Task: estimate the HISS result for tetragonal Sc$_2$Ag$_3$ in I4/mmm.
Answer: volume 19 Å³ per atom

Task: estimate the LDA result for trigonal CV$_2$ in P$\bar{3}$m1 (+3% uniaxial strain along [0001], other dimensions held).
Answer: mean density of states in a window of roughly ±0.2 eV centred on E$_F$ 0.549 states/eV per atom and Fermi velocity averaged over the Fermi surface 1.993 10⁵ m/s

Q: What does PBEsol give for SbCrF6 in R-3?
A: The net magnetization is 0.4 μB/atom.

Q: What does r2SCAN give for rhombohedral barium orthovanadate in R$\bar{3}$m (+1.5% uniaxial strain along [1-100])?
A: The a-axis lattice constant is 5.847 Å, the c is 21.28 Å, the ρ is 5.127 g cm⁻³, the average nearest-neighbor distance ⟨d$_{NN}$⟩ is 1.928 Å, the minimum first-shell distance around Ba is 2.608 Å and the d$_{max}$ from Ba to its first coordination shell is 2.990 Å.
As measured, unstrained Ba3V2O8 (R-3m) has a density of 5.14 g/cm³. As measured, unstrained Ba3V2O8 (R-3m) has a = 5.773, c = 21.339 Å (diffraction).

Task: estimate the PBEsol result for orthorhombic elemental gallium in Cmcm (at 9 GPa).
Answer: volume 16 Å³ per atom
Measurements on Ga (Cmcm) at ambient pressure find a volume of 18.68 Å³/atom (257 K, diffraction).

Task: estimate the r2SCAN result for tetragonal CdSn$_4$SeTe$_4$ in I4mm (remark: without LO-TO splitting).
Answer: highest-frequency Γ mode without LO–TO splitting 136 cm-1

Task: estimate the rVV10 result for trigonal W$_2$SnMoS$_8$ in P3m1.
Answer: elastic tensor component C$_{33}$ 53.72 GPa, elastic tensor component C$_{44}$ 2.93 GPa and VRH Poisson's ratio 0.320

Task: estimate the PBEsol result for MgBe2N2 in P-3m1.
Answer: volume 8 Å³ per atom
When it is measured, the volume is 7.70 Å³/atom (diffraction).

Task: estimate the HSE06 result for monoclinic CdHgZn$_3$S$_3$Te$_2$ in Cm.
Answer: volume 25 Å³ per atom

Q: What does r2SCAN+D3(BJ)-ATM give for Cs3Rb2CuSb2 in R-3m?
A: The heat of formation is -0.5 eV per atom.

Q: What does PBEsol give for MgTiN2 in R-3m (at 4.5 GPa)?
A: The volume is 9 Å³ per atom.

Q: What does HISS give for rhombohedral MgHg$_2$ZnTe$_4$ in R3m?
A: The computed band gap E$_g$ is 1.3 eV.

Task: estimate the MACE-MPA-0+D3(BJ) (machine-learned potential) result for trigonal BaVZnF$_6$ in P312.
Answer: volume 16 Å³ per atom

Task: estimate the PET-OMat-S (machine-learned potential) result for tetragonal SrRu$_2$GeP in I4mm.
Answer: heat of formation -0.7 eV per atom

Q: What does HSE06+D3(BJ) give for 1T-tin(IV) selenide in P$\bar{3}$m1 (+2.25% uniaxial strain along [1-100], other dimensions held)?
A: The computed minimum direct band gap is 1.695 eV.
In experiments on unstrained SnSe2 (CdI2 type, P-3m1), the smallest direct gap is 1.62 eV (single crystal, 300 K, forbidden direct transitions, optical absorption edge).

Q: What does DD-RSH-CAM give for monoclinic Fr$_2$MnCdBrCl$_5$ in Cm?
A: The maximum site-projected spin moment is 4.719 μ_B.

Q: What does r2SCAN give for Sc2FeCuCo4C2 in I4/mmm (at 2 GPa)?
A: The lowest optical-branch frequency at the BZ center (negative for an imaginary mode) is 74.66 cm-1.

Task: estimate the r2SCAN+D3(BJ) result for BaBi2S6 in P-31m.
Answer: directionally averaged hole effective mass (harmonic mean) 1.837 m0

Task: estimate the PET-OMAD-S (machine-learned potential) result for orthorhombic In$_2$AlBAs$_4$ in Amm2 (on the lattice of In2AlBP4).
Answer: lowest optical-branch frequency at the BZ center (negative for an imaginary mode) -37.41 cm-1

Task: estimate the LDA result for tetragonal ZrAuRh in I4mm.
Answer: heat of formation -0.7 eV per atom

Task: estimate the SOGGA11 result for rhombohedral ScAlCO in R$\bar{3}$m.
Answer: heat of formation -1.7 eV per atom

Q: What does PET-OMat-S (machine-learned potential) give for rhombohedral Zr$_2$PdAl$_3$ in R$\bar{3}$m (+3% uniaxial strain along [1-100], other dimensions held)?
A: The total energy per atom referenced to zero strain is 9.645 meV per atom and the applied uniaxial stress (σ > 0 for tension) is 5.714 GPa.

Q: What does HSE06 give for orthorhombic PbGe$_5$Si$_2$ in Pmm2?
A: The lowest optical-branch frequency at the BZ center (negative for an imaginary mode) is 53.22 cm-1.

Q: What does MACE-MPA-0 (machine-learned potential) give for trigonal Cd$_3$Hg$_5$S$_6$Se$_2$ in P3m1?
A: The bulk elastic modulus is 46 GPa.

Task: estimate the r2SCAN result for orthorhombic Na$_4$Ag$_2$Br$_5$Cl in Cmmm.
Answer: heat of formation -1.5 eV per atom

Q: What does LDA give for hexagonal Y$_2$Ni$_2$Te in P$\bar{6}$m2?
A: The computed band gap E$_g$ is 0.0 eV.

Q: What does HSE06 give for Zn2SiO4 in I-42m?
A: The computed band gap E$_g$ is 4.6 eV.
In experiments on Zn2SiO4 (willemite, R-3), the band gap is 5.4 eV.

Task: estimate the r2SCAN result for tetragonal Ti$_8$Mo$_2$NiPt in I4/mmm.
Answer: volume 16 Å³ per atom

Q: What does PBEsol give for Zr6Al3CN2 in C2/m?
A: The mean density of states in a window of roughly ±0.4 eV centred on E$_F$ is 0.377 states/eV per atom, the shear modulus (VRH average) is 82.81 GPa, the Young's modulus (Voigt–Reuss–Hill average) is 207.5 GPa, the VRH Poisson's ratio is 0.253, the polycrystalline longitudinal sound velocity is 6.651 km/s and the polycrystalline transverse sound velocity is 3.824 km/s.

Q: What does PBEsol give for tetragonal CoAuSn$_4$ in P4/mmm?
A: The elastic tensor component C$_{33}$ is 127.4 GPa, the elastic tensor component C$_{44}$ is 18.84 GPa, the direction-averaged Drude plasma frequency is 5.013 eV, the free-carrier plasma energy in the ab plane is 4.952 eV, the ħω_p,c is 5.132 eV and the bulk resistivity × MFP, directional mean is 14.45 10⁻¹⁶ Ω m².

Q: What does PET-OMAD-S (machine-learned potential) give for BeGeN2 in I-42d?
A: The bulk elastic modulus is 196 GPa.

Q: What does PBEsol give for rhombohedral ScVO$_3$ in R3c?
A: The V$_2$O$_3$–Sc$_2$O$_3$ mixing energy (R$\bar{3}$c endmembers as reference) is 49.79 meV per atom, the VRH Poisson's ratio is 0.338, the polycrystalline longitudinal sound velocity is 8.253 km/s, the polycrystalline transverse sound velocity is 4.086 km/s and the θ$_D$ from elastic constants is 623.2 K.